Calculated properties

Formula & Symmetry & Functional & V/N [Å³ per atom] & experiment \\
\hline
Lu$_{15}$AgTi$_{7}$WO$_{40}$ & P1, #1 & r2SCANh & 14.0 & - \\
Ca$_{4}$HfN$_{4}$ & P$\bar{1}$, #2 & r2SCAN & 16.8 & - \\
Hg$_{3}$Hf$_{6}$N$_{4}$ & R$\bar{3}$m, #166 & r2SCAN & 15.3 & - \\
NiPd$_{3}$Ge$_{4}$ & P2$_{1}$/m, #11 & r2SCAN & 15.5 & - \\
Zr$_{6}$TlAl$_{6}$C$_{9}$Sb$_{2}$ & P$\bar{3}$m1, #164 & r2SCAN+rVV10 & 14.6 & - \\
Ru3Ga2Al2 & I4/mmm & r2SCAN & 13.6 & - \\
Bi3CuO6 & P2/m & r2SCANh & 14.5 & - \\
BaCdSiTe$_{4}$ & Ama2, #40 & r2SCAN+rVV10 & 35.9 & - \\
La$_{12}$BiMg$_{3}$Al$_{5}$Se$_{27}$ & P1, #1 & r2SCAN & 26.6 & - \\
SnIrO$_{4}$ & Cmmm, #65 & r2SCAN & 11.5 & - \\
ordered CdSn$_{0.5}$Ge$_{0.5}$N$_{2}$ & I$\bar{4}$, #82 & r2SCAN+rVV10 & 14.2 & - \\
PbFCl-type BiOBr & - & r2SCAN+D4 & 21.2 & volume = 20.64 Å³/atom (diffraction) \\
LiAgZn4Al2O8 & Pc & r2SCAN & 11.6 & - \\
BaPbO2 & P21/c & r2SCAN & 20.2 & - \\
CsNbN$_{2}$ & I$\bar{4}$2d, #122 & HSE06 & 21.1 & - \\
Er$_{4}$Ir$_{7}$Ge$_{6}$ & Im$\bar{3}$m, #229 & r2SCAN & 16.9 & - \\
SrLaTl2 & P4/mmm & r2SCAN & 32.4 & - \\
CsZr$_{3}$Se$_{6}$ & P$\bar{3}$1m, #162 & r2SCAN & 34.0 & - \\
B2 ScPt & Pm-3m & PBEsol & 17.3 & volume = 17.48 Å³/atom (diffraction) \\
Lu$_{3}$ThV$_{4}$O$_{12}$ & Pm, #6 & r2SCAN & 11.3 & - \\
Pd$_{5}$Se$_{4}$ & P2$_{1}$/c, #14 & r2SCAN & 18.8 & - \\
Mg$_{2}$Zr$_{2}$C & P$\bar{3}$m1, #164 & r2SCAN & 19.9 & - \\
Na$_{3}$Mg$_{2}$NbO$_{6}$ & C2/m, #12 & r2SCAN & 10.9 & - \\
CsZnScSe3 & Cmcm & HSE06 & 28.6 & - \\
EuSc4O6 & Cmcm & r2SCAN & 11.9 & - \\
Bi$_{2}$MgO$_{6}$ & P321, #150 & r2SCAN & 12.8 & - \\
Ti20SnGeS36 & P3m1 & r2SCAN & 19.8 & - \\
Al6C3N2 & R-3m & HSE06 & 11.2 & volume = 11.08 Å³/atom (diffraction) \\
HfZr3C4 & Pm-3m & PBEsol & 12.6 & - \\
MgRe$_{2}$Al & P4mm, #99 & r2SCAN & 15.2 & - \\
Ca3Y3Ir4Ge2Si4 & Amm2 & r2SCAN & 19.6 & - \\
NaZn13-type LaCu$_{13}$ & - & r2SCAN & 13.5 & - \\